Calculated properties

formula	symmetry	case	functional	remark	result	experiment
AuSb2	Pa-3	-	r²SCAN+rVV10	-	volume 25.1 Å³/atom	volume = 24.60 Å³/atom (diffraction)
NbSn2	Fddd, no. 70	-	DFT-r2SCAN	-	net magnetic moment 0.00 μB/atom	-
AuCu3-type YSn3	Pm-3m	(221) surface	DFT-r2SCAN	-	work function 3.85 eV	-
(001) HfCuGe2 surface	P4/nmm, no. 129	-	DFT-r2SCAN	on the Hf side of (001), with the saddle 0.33 eV below the gas	barrier to splitting gaseous H2O in r2SCAN 0.00 eV	-
HgWO4	C2/c, no. 15	-	DFT-r2SCAN	-	density 9.07 g/cm³; energy above competing phases -29 meV/atom; cohesive energy 5.00 eV/atom	density = 9.212 g/cm³ (monoclinic)
Pd2Pt8Zn	C2/m, no. 12	-	DFT-r2SCAN	-	volume 15.0 Å³/atom	-
Ba3Al2P4	Pnma, no. 62	-	r²SCAN+rVV10	-	net magnetic moment 0.00 μB/atom	-
(110) Ga2SiS surface	I-42d, no. 122	-	DFT-r2SCAN	-	surface energy 0.76 J/m2	-
NaCu2Al3	P6/mmm, no. 191	-	DFT-r2SCAN	-	density 3.82 g/cm³; energy above competing phases 117 meV/atom; cohesive energy 3.34 eV/atom; states at Fermi level 0.38 per eV per atom	-
BaGdO2	R-3m, no. 166	Ar_{i} center	DFT-r2SCAN	-	change of the cell's net moment with one Ar atom added 1.29 μB	-
MgIn2Te4	R-3m, no. 166	-	r²SCAN+rVV10	-	formation energy -0.52 eV/atom	-
chalcopyrite CuAlS2	I-42d, no. 122	-	DFT-r2SCAN	-	bulk modulus 88 GPa	bulk modulus = 94 GPa (chalcopyrite)
Cu2ZnGeTe4	I-4, no. 82	NM calculation	DFT-HSE06	-	formation energy -0.31 eV/atom	-
ScAl2CON	R-3m, no. 166	-	TASK	-	calculated excess of the least direct gap over the band gap in TASK 0.39 eV	-
(10-1) KMnO2 surface	C2/m, no. 12	-	r²SCAN+U	-	adsorption energy of H2O on a metal or metalloid ion -0.81 eV; adsorption energy of CO on a metal or metalloid ion -0.19 eV; adsorption energy of CO on a metal or metalloid ion less that of H2O 0.62 eV	-
Mg7CdZn56O64	Cm, no. 8	-	DFT-r2SCAN	-	formation energy -1.76 eV/atom	-